Calculated properties

formula  symmetry  system  method  remark  result  expt.
HfTi2Zn2Al2  P2/m  -  r²SCAN  -  density of states N(E) averaged over approximately E_F ± 0.4 eV 0.671 states/eV per atom  -
Al3InPAs3  Pmm2  -  BEEF-vdW  -  polycrystalline shear modulus in the Voigt-Reuss-Hill approximation 37.11 GPa; modulus of elasticity (Hill average) 93.50 GPa; VRH Poisson's ratio 0.260; Vickers hardness (empirical model) 5.603 GPa; aggregate compressional wave velocity V_P 5.450 km s⁻¹  -
ordered Cr3Sn0.5Si0.5  P3  -  r²SCAN  -  mean atomic volume 12.4 A^3/atom  -
PbPt7  Fm-3m  ε_biax = +2% in the (110) plane  PBEsol  -  calculated bandgap 0.00 eV  -
Ni2Rh5Re  I4/mmm  at 16 GPa  r²SCAN  -  density of states N(E) averaged over approximately E_F ± 0.2 eV 0.991 states/eV per atom; near-E_F spin polarization -21.54 %; largest local magnetic moment (spin contribution) 0.600 μ_B  -
Ni3Au2CuSn2  Pm  -  r²SCAN  -  unit-cell parameter a 5.410 Å; unit-cell edge length b 4.434 Å; c lattice constant 5.604 Å; volumetric mass density 12.10 g cm⁻³; avg. NN distance r_NN 2.606 Å; β (conventional cell) 117.2 degrees  -
C8H18N2O4  C2/m  at 1 GPa  r2SCAN+D3(BJ)  without LO-TO splitting  highest optical phonon frequency at Γ 3148 cm^-1  -
CuMnYP2  I-4m2  -  LDA  not the ground state  magnetic moment per atom 0.32 Bohr magnetons per atom  -
LaGaO3  Imma  -  r²SCAN  -  bulk modulus B 186 GPa  LaGaO3 (Pnma): bulk modulus 172 GPa (isothermal equation of state from diffraction to 2.2 GPa)
MoV3C4  P4/mmm  -  r²SCAN  -  unit-cell parameter a 2.980 Å; c lattice constant 8.393 Å; volumetric mass density 6.613 g cm⁻³; avg. NN distance r_NN 2.057 Å  -
full-Heusler SnNi2Hf  Fm-3m  -  HSE06  -  bulk modulus B 167 GPa  -
SrMg2Sb2O8  R-3  -  MACE-MPA-0 (machine-learned potential)  -  mean atomic volume 14.0 A^3/atom  -
germanium diiodide  P6_3mc  lattice parameters set to GeAt2 values  r2SCAN+rVV10  -  directional harmonic mean hole mass ⟨1/m_h*⟩⁻¹ 1.566 m_0  -
Au7Cu2In2  Immm  +3% biaxial strain in the (001) plane  r²SCAN  -  mean atomic volume 18.2 A^3/atom  -
Ti5Al  P-62m  -  HSE12s  -  calculated bandgap 0.00 eV  -
MnFe7B8  Cm  -  PET-OMat-S (machine-learned potential)  -  mean atomic volume 8.0 A^3/atom  -